DFT results

LiZrCoGe in F-43m was studied in DFT (r2SCAN), where its calculated largest energy gap near the Fermi level equals 1.328 eV and its calculated energy gap between occupied and unoccupied states equals 1.328 eV.
A substitutional antimony impurity at the mercury site in MgHgZnS₃ in C2 (substitution level 1/5) was studied in evGW0@r2SCAN (remark: doubtful), where its calculated largest energy gap near the Fermi level equals 1.301 eV.
Within GW (G0W0 from r2SCAN), Na substituting for Si (site 2 of 2) in α-Si3N4 in P31c (1 in 24) is found to have a calculated largest energy gap near the Fermi level of 4.094 eV and a calculated energy gap between occupied and unoccupied states of 0.960 eV. Experimentally, undoped Si3N4 (P31c) has an optical gap of 5.6 eV (powder, diffuse reflectance edge).
A neutral Be vacancy in BeZnS2 in I-42d (32-atom cell) was studied in DD-r2SCANH, where its calculated largest energy gap near the Fermi level equals 3.736 eV and its calculated energy gap between occupied and unoccupied states equals 0.000 eV.
Within DFT (LDA), a neutral gallium vacancy (site 1 of 2) in SrGa₄O₇ in Pmn2₁ (supercell size: 48 atoms) is found to have a calculated largest energy gap near the Fermi level of 1.818 eV and a calculated energy gap between occupied and unoccupied states of 0.346 eV.
A substitutional lithium impurity at the palladium site (site 3 of 3) in vysotskite (palladium sulfide) in P4₂/m (substitution level 1/16) was studied in hybrid DFT (HSE06), where its calculated largest energy gap near the Fermi level equals 0.873 eV. Experimentally, PdS (P42/m) has a band gap of 1.6 eV (approximate, n-type).
Within B1WC, a substitutional nickel impurity at the lithium site in Li₂CuAsS₄ in I-42m (substitution level 1/8) (remark: doubtful: the run may have ended in a false, metastable or unconverged electronic or spin state) is found to have a calculated largest energy gap near the Fermi level of 0.534 eV, a calculated energy gap between occupied and unoccupied states of 0.000 eV and a maximum local spin moment of 0.805 Bohr magnetons.
Within rMS-RPBEl, Ga₆Al₂NP₇ in Pm is found to have a calculated largest energy gap near the Fermi level of 0.990 eV and a calculated energy gap between occupied and unoccupied states of 0.990 eV.